Simulation summary

Zr3ScCd4 (I4mm) by rVV10 → volume 22.6 Å³/atom
trigonal Au4Ge4BiSb3 (P3m1) by r2SCAN meta-GGA → volume 22.3 Å³/atom
tetragonal Sc2HfAu (P4/mmm) by MACE-MPA-0 (machine-learned potential) → volume 21.3 Å³/atom
orthorhombic MgCd2Te3 (Cmc2_1), uniaxial strain ε = -2.25% along [001] by MACE-MPA-0 (machine-learned potential) → volume 35.8 Å³/atom
monoclinic gallium sesquisulfide (Cc), uniaxial strain ε = -1% along [010] by PET-OMat-S (machine-learned potential) → volume 22.8 Å³/atom; vs lab value: unstrained Ga2S3 (Cc): volume = 21.34 Å³/atom (294 K, diffraction)
ZrTiO4 (C2), -3% biaxial strain in the (001) plane by r2SCAN meta-GGA → volume 12.7 Å³/atom
HfNb2O7 (Pa-3), at 4 GPa by DFT (PBEsol) → volume 17.2 Å³/atom
monoclinic Zr4Sc2C3 (C2/m) by r2SCAN meta-GGA → volume 17.4 Å³/atom